First-principles data

Calculations on Hg2Mg5S7 [I-4m2] with HSE yield a volume of 23.6 Å³ per atom.
Calculations on CdWF6 [#148] with r²SCAN (remark: doubtful) yield a volume of 19.8 Å³ per atom.
With SevenNet-0 (machine-learned potential), we obtain for RhCo3Ni2Ga6 [I4/mmm] (-1.5% biaxial strain in the (110) plane) a volume of 12.4 Å³ per atom.
Calculations on C13H10N4Te5 [C2] with r2SCAN+D3(BJ)-ATM yield a volume of 14.9 Å³ per atom.
Calculations on C2H6Se2 [#19] with r2SCAN+D3(BJ) yield a volume of 12.3 Å³ per atom.
Calculations on Pb2Zn4SSe5 [#156] with GGA-PBEsol yield a volume of 25.7 Å³ per atom.
Calculations on Cu2ZnTiSe4 [#121] with vdW-DF-cx yield a volume of 22.4 Å³ per atom.
Calculations on CdIn2SiO6 [#146] (+1.5% uniaxial strain along [0001]) with GGA-PBEsol yield a volume of 11.3 Å³ per atom.
With r²SCAN, we obtain for Mo3Cr2 [#123] a volume of 14.0 Å³ per atom.
Calculations on Pb3O4 [#55] (at 6 GPa) with HSE yield a volume of 15.5 Å³ per atom. Experimentally, Pb3O4 (P42/mbc) at ambient pressure has a volume of 18.20 Å³/atom (293 K, diffraction).
With GGA-PBEsol, we obtain for Sc3CrN4 [#13] a volume of 10.4 Å³ per atom.
With r2SCAN+D3(BJ), we obtain for Ni5AlSe2 [#139] (+0.75% biaxial strain in the (001) plane) a volume of 14.3 Å³ per atom.
With r²SCAN, we obtain for MgAl2Te4 [#40] a volume of 32.9 Å³ per atom.
Calculations on V2Pt3 [#71] (-1.5% biaxial strain in the (100) plane) with MEAM (force field) yield a volume of 13.9 Å³ per atom.
With r²SCAN, we obtain for LaY2B6 [#166] (+2% biaxial strain in the (0001) plane) a volume of 13.3 Å³ per atom.
Calculations on TaTe2 [#205] with r2SCAN+D3(BJ) yield a volume of 26.4 Å³ per atom. As measured, TaTe2 (C2/m) has a volume of 26.32 Å³/atom (diffraction).